Calculations on ThNBr [P4/nmm] with HSE06 yield a calculated band gap of 3.67 eV.

Calculations on OsSbAs [Pmn21] with HSE06 yield a calculated band gap of 1.08 eV.

With HSE06, we obtain for orthorhombic barium nickel phosphide BaNiP₂ [#63] a calculated band gap of 0.52 eV.

With HSE06, we obtain for CsK2As7 [R3] a calculated band gap of 2.20 eV.

With HSE06, we obtain for rhombohedral Rb₂BrCl [#166] a calculated band gap of 5.71 eV.

Calculations on trigonal cadmium indium sulfide Cd₃In₂S₆ [#156] with HSE06 yield a calculated band gap of 1.49 eV.

Calculations on tetragonal TlBi₂O₄I [#123] with r²SCAN+rVV10 yield a calculated band gap of 1.70 eV.

With r2SCAN, we obtain for rhombohedral LiLuTeSe [#160] a calculated band gap of 1.47 eV.

With HSE06, we obtain for orthorhombic rhodium vanadium oxide RhVO₄ [#35] a calculated band gap of 1.03 eV.

Calculations on rhombohedral potassium scandium selenide KScSe₂ [#166] with HSE06 yield a calculated band gap of 2.29 eV.

Calculations on orthorhombic hafnium selenide HfSe₅ [#63] with r²SCAN+rVV10 yield a calculated band gap of 0.00 eV.

Calculations on tetragonal Na-Zn-Bi compound NaZnBi [#129] with HSE06 yield a calculated band gap of 0.00 eV.

With r²SCAN+rVV10, we obtain for orthorhombic cesium indium iodide CsInI₂ [#51] a calculated band gap of 2.61 eV.

Calculations on triclinic sodium lithium rhenium oxide Na₃LiRe₄O₁₆ [#2] with HSE06 yield a calculated band gap of 6.08 eV.

Calculations on MgP4 [P21/c] with DD-r²SCANH yield a calculated band gap of 1.29 eV.

Calculations on hexagonal cesium cadmium antimonide CsCdSb [#187] with HSE06 with spin-orbit coupling yield a calculated band gap of 0.52 eV.

With r²SCAN+rVV10, we obtain for Mg4Os2Be [I4/mmm] a calculated band gap of 0.00 eV.

With HSE06, we obtain for MgIn2S4 [R-3m] a calculated band gap of 2.06 eV.

With HSE06, we obtain for trigonal rubidium thallium telluride RbTlTe [#157] a calculated band gap of 1.14 eV.

Calculations on orthorhombic KAlPoTe [#24] with HSEsol yield a calculated band gap of 2.30 eV.

Calculations on monoclinic iron iridium sulfide FeIrS₄ [#14] with r2SCAN yield a calculated band gap of 0.00 eV.

With PBE, we obtain for orthorhombic Eu-Au-In compound EuAuIn [#62] a calculated band gap of 0.00 eV. Experimentally, it has a band gap of 0 eV (metallic, no gap).

Calculations on rhombohedral CrMoSb₂O₆ [#146] with HSE06 yield a calculated band gap of 1.94 eV.

With HSE06+D3, we obtain for rhombohedral cesium lanthanum bismuth telluride Cs₂LaBiTe₄ [#166] a calculated band gap of 1.70 eV.

Calculations on tetragonal europium fluoride EuF₂ [#129] with r2SCAN yield a calculated band gap of 0.60 eV.

Calculations on tetragonal silver copper indium selenide AgCuIn₂Se₄ [#82] with HSE06 yield a calculated band gap of 0.82 eV. In the lab, AgCuIn2Se4 (alloy, I-42d) shows a band gap of 1.09 eV (film, 300 K, optical transmission).

Calculations on Li5CuS3 [Pm] with r2SCAN yield a calculated band gap of 1.95 eV.

Calculations on KSi2O4(OH) [P212121] with r²SCAN+rVV10 yield a calculated band gap of 5.73 eV.

With r2SCAN, we obtain for orthorhombic BaSi₆N₈ [#44] a calculated band gap of 3.78 eV.

Calculations on tetragonal Mn-Fe compound Mn₃Fe [#123] with r2SCAN yield a calculated band gap of 0.00 eV.

Calculations on hexagonal ZrP [#194] with r2SCAN yield a calculated band gap of 0.00 eV.

With HSE06, we obtain for tetragonal sodium magnesium antimonide NaMgSb [#129] a calculated band gap of 1.60 eV.